As measured, unstrained Cu2MnSnS4 (I-42m) has an ordered moment of 4.28 μB (single crystal, for Mn, 2 K, single-crystal neutron diffraction).
Task: estimate the DFT-LDA result for stannite Cu2MnSnS4 [I-42m] (+1.5% uniaxial strain along [100]).
Answer: average DOS within approximately ±0.2 eV of the Fermi level 0.169 states/eV per atom, spin polarization near the Fermi level 20.31 % and largest local spin magnetic moment μ_spin 3.911 Bohr magnetons

Q: What does GGA-PBEsol give for Hf2Zr5CN6 [Cm] (-1.2% (001) biaxial strain)?
A: The unit cell dimension a is 13.88 Å, the b is 3.179 Å, the lattice constant c is 7.945 Å, the density is 9.271 g/cc, the avg. NN distance r_NN is 2.235 Å and the shortest Zr nearest-neighbour distance is 2.242 Å.

Task: estimate the r²SCAN result for SrPbTi2O6 [P4/mmm] (uniaxial strain ∥ [001]: -1%) (remark: doubtful).
Answer: electron effective mass 0.68 m₀

When GaN (P63mc) at ambient pressure is measured, the band gap is 3.36 eV (bulk).
Task: estimate the GW (G₀W₀@PBE) result for GaN [P63/mmc] (at 1.5 GPa).
Answer: calculated bandgap 2.03 eV